Calculated properties

* Mg2Cd2ZnS5 (Imm2): PBEsol atomic volume 23 Å³/atom
* cubic CuRh₃Al₄ intermetallic (Im3̄m): HSE06 atomic volume 13 Å³/atom
* hexagonal Si₅C (P6̄m2): HSE06 atomic volume 17 Å³/atom
* ZrNb3C3 (R3m), at 4.5 GPa: N12 atomic volume 12 Å³/atom
* orthorhombic Ta₅Cu intermetallic (Cmmm): rev-vdW-DF2 atomic volume 17 Å³/atom
* orthorhombic TaMo₃ intermetallic (Immm): r²SCAN atomic volume 16 Å³/atom
* NaRhO2 (Fd-3m): PBEsol atomic volume 11 Å³/atom [measured: NaRhO2 (R-3m): volume 10.75 Å³/atom (diffraction)]
* tetragonal lutetium iron silicide (LuFe₂Si₂) (I4/mmm): TM atomic volume 14 Å³/atom
* orthorhombic C₃Si₇ (Imm2): GFN1-xTB (tight binding) atomic volume 15 Å³/atom
* cubic barium tungsten oxide (BaWO₃) (Pm3̄m): HSEsol atomic volume 13 Å³/atom
* Ca4Cu4As2BiSb (Imm2): optB88-vdW atomic volume 23 Å³/atom
* B20 MnGe, at a pressure of 15 GPa: CHGNet 0.3.0 (machine-learned potential) atomic volume 12 Å³/atom